{"formula": "La₂Au₄CdGe", "sg": "R3̄m", "case": "(101̄0) biaxial strain, ε = +2.4%", "xc": "DFT (PBEsol)", "remark": "doubtful: the k-mesh, or the interpolation on it, may be too coarse", "density of electronic states g(E) within roughly 0.2 eV on either side of the Fermi level [states/eV per atom]": 0.471}
{"formula": "Fe₂PtCo", "sg": "I4/mmm", "case": "at the lattice parameters of Fe₂PtPd", "xc": "DFT (PBE)", "density of electronic states g(E) within roughly 0.2 eV on either side of the Fermi level [states/eV per atom]": 1.029, "average Fermi velocity [10⁵ m/s]": 3.137, "spin polarization around the Fermi energy [%]": -68.64, "maximum local spin moment [μ_B]": 2.860}
{"formula": "Y3GaO6", "sg": "Cmc21", "expt.": "a = 8.843, b = 11.098, c = 5.398 Å (powder, 295 K, X-ray diffraction, on the paper's own axes)", "xc": "DFT (PBEsol)", "unit-cell parameter a [Å]": 8.791, "cell parameter along the b axis [Å]": 11.03, "c [Å]": 5.380, "density [g/cm³]": 5.507, "average nearest-neighbour interatomic distance [Å]": 2.029, "min. Ga–1NN distance [Å]": 1.838}
{"formula": "ordered InSe₀.₅S₀.₅", "sg": "P3m1", "xc": "HSE06 hybrid DFT", "calculated electronic band gap [eV]": 1.33}
{"formula": "PdNi₃Si₄", "sg": "Pm", "xc": "PET-OMat-S (machine-learned potential)", "volume [Å^3/atom]": 12.9}
{"formula": "Sc2Cl3Br3", "sg": "R3", "xc": "PBE+D3(BJ)", "remark": "doubtful", "direction-averaged hole mass mh (harmonic mean) [m0]": 1.139}
{"formula": "AgCuCr₂O₄", "sg": "C2/m", "case": "shear strain of +6.75% between the [100] and [010] directions", "xc": "r²SCAN0", "remark": "doubtful: the k-points may have missed a band edge, or a crossing of bands", "calculated electronic band gap [eV]": 4.18}
{"formula": "Sr₃Zr₂SnO₉", "sg": "P4/mmm", "xc": "rigid-ion Morse (force field)", "Voigt–Reuss–Hill shear modulus [GPa]": 98.62, "E_Hill [GPa]": 248.6, "elastic constant C11 [GPa]": 367.2, "elastic constant C12 [GPa]": 76.13, "elastic constant C13 [GPa]": 77.44, "elastic constant C33 [GPa]": 358.1}
{"formula": "MnNiCl4", "case": "sheet", "xc": "DFT (PBE)", "E_vac − E_CBM [eV]": 5.47}
{"formula": "SnPb2S3", "sg": "Immm", "case": "+1.5% biaxial strain in the (001) plane", "xc": "DFT (PBEsol)", "calculated electronic band gap [eV]": 0.00}
{"formula": "TiNi4As2", "sg": "P42/mnm", "case": "+3% uniaxial strain along [110]", "xc": "DFT (PBE)", "volume [Å^3/atom]": 13.2}
{"formula": "Ga6P5As", "sg": "P-4m2", "case": "+1% uniaxial strain along [100]", "xc": "DFT (PBEsol)", "volume [Å^3/atom]": 20.6}
{"formula": "ordered CdS₀.₈Se₀.₂", "sg": "R3m", "case": "under 2 GPa pressure", "xc": "DFT (PBE)", "change in cell volume [%]": -3.498}
{"formula": "NbVW₂", "sg": "P2/m", "case": "ordered, space group P2/m, 75% unlike pairs", "xc": "DFT (PBE)", "unit-cell parameter a [Å]": 2.742, "cell parameter along the b axis [Å]": 4.485, "c [Å]": 5.249, "density [g/cm³]": 13.36, "average nearest-neighbour interatomic distance [Å]": 2.710}
{"formula": "Ca2SeSO6", "sg": "Pmn21", "case": "+1.2% biaxial strain in the (001) plane", "xc": "DFT (PBE)", "volume [Å^3/atom]": 14.8}
{"formula": "Zr2NbO6", "sg": "P-3m1", "case": "+2% biaxial strain in the (0001) plane", "xc": "DFT (PBE)", "lattice strain Δd/d0 of the (0001) planes [%]": -2.558}